DFT results

When AlScSi$_2$ (space group P-3m1) is calculated with LDA (VWN), the calculated band gap is 0.0 eV.
When Pt$_7$Si (space group Fm-3m) is calculated with PBEsol, the density of states within about 0.2 eV of the Fermi level is 1.057 states/eV per atom, the shear modulus (Hill average) is 61.35 GPa, the Young's modulus (Hill average) is 171.1 GPa, the elastic constant C11 is 339.9 GPa, the elastic constant C12 is 235.6 GPa and the elastic constant C44 is 68.39 GPa.
We ran PET-OMat-S (machine-learned potential) on TaVIr10 (space group Imm2) (+2.4% biaxial strain in the (001) plane) and found that its energy relative to the unstrained cell is 29.70 meV/atom and its mean in-plane stress, positive in tension is 13.03 GPa.
We ran PBEsol on Al4ZrGeS10 (space group Amm2) and found that its calculated smallest direct gap is 0.726 eV.
When Mg2CdZnO4 (space group P3m1) is calculated with PBEsol (remark: doubtful), the static dielectric constant is 8.
When Al$_6$NiIrRu$_4$ (space group P4mm) is calculated with r2SCAN, the volume is 13 Å³/atom.
When Mo2VSi2 (space group P4/mbm) (-2.4% biaxial strain in the (001) plane) is calculated with PET-MAD-S 1.6 (machine-learned potential), the energy relative to the unstrained cell is 17.46 meV/atom and the mean in-plane stress, positive in tension is -8.885 GPa.
We ran MACE-MPA-0 (machine-learned potential) on InPt$_2$Np$_2$ (space group P4/mbm) (remark: not the ground state) and found that its formation energy is -0.5 eV/atom.
When TiCr2AlC2 (space group P63/mmc) (+1.12% shear strain between [11-20] and [0001]) is calculated with r2SCAN, the density of states within about 0.4 eV of the Fermi level is 0.509 states/eV per atom, the spin polarisation near the Fermi level is 31.24 % and the largest spin moment on one atom is 1.570 μB.
When Sn$_2$CdNa$_6$ (space group C2/m) ((100) biaxial strain, ε = -3%) is calculated with AM05, the density of states within about 0.2 eV of the Fermi level is 0.177 states/eV per atom.
We ran rev-vdW-DF2 on SnZrHf$_2$S$_8$ (space group P1) (remark: doubtful) and found that its electron effective mass is 0.50 m_e.
When Al$_2$GaCr (space group I4/mmm) is calculated with BEEF-vdW, the formation energy is -0.1 eV/atom.
When Pt$_2$SnZrSe$_8$ (space group P1) ((001) biaxial strain, ε = -2%) is calculated with HSE06, the calculated smallest direct gap is 1.335 eV.
We ran HSE06+D3(BJ) on C$_4$H$_{11}$NO$_2$ (space group P2$_1$/c) (at a pressure of 1.5 GPa) and found that its calculated band gap is 7.1 eV.
When PdGeSe4 (space group P2/m) is calculated with MS1, the density of states within about 0.2 eV of the Fermi level is 0.084 states/eV per atom.
We ran r2SCAN on Pb$_4$Mn (space group Fmmm) ((001) biaxial strain, ε = +1%) (remark: not the ground state; doubtful: the average over energy may be far from the value at the Fermi level itself, and can even change the other way) and found that its density of states within about 0.4 eV of the Fermi level is 0.588 states/eV per atom.
We ran LDA on ordered Mg$_{0.2}$Cd$_{0.4}$Hg$_{0.4}$S (space group C2/m) (remark: doubtful: it includes the strain energy of another functional's geometry) and found that its formation energy is -0.8 eV/atom.
We ran EAM (force field) on Al$_2$TiTa$_2$W$_3$ (space group Pm) and found that its lowest optical phonon at the zone centre (negative if imaginary) is 79.58 cm⁻¹.
When ordered NaGaGe$_{0.5}$Sn$_{0.5}$ (space group P-6m2) is calculated with r2SCAN, the reflectance at 589 nm is 55.40 %, the refractive index at 589 nm is 2.801, the extinction coefficient at 589 nm is 3.267, the refractive index at 193 nm is 0.519 and the extinction coefficient at 193 nm is 2.040.
We ran SCAN on MgLi5 (space group P-62m) and found that its calculated band gap is 0.0 eV.
We ran PBEsol on NiGe (space group P2$_1$3) (uniaxial strain ε = +1% along [111]) and found that its volume is 13 Å³/atom. In experiments on unstrained NiGe (Pnma), the volume is 13.40 Å³/atom (diffraction).
We ran LDA on FeSbO$_4$ (space group I4$_1$md) and found that its largest spin moment on one atom is 3.545 μB.
We ran r2SCAN on beta-Mn2V2O7 (space group C2/m) and found that its magnetic moment is 0.9 μB/atom.
We ran BLYP on IrNbGe (space group P-42m) and found that its density of states within about 0.4 eV of the Fermi level is 0.327 states/eV per atom.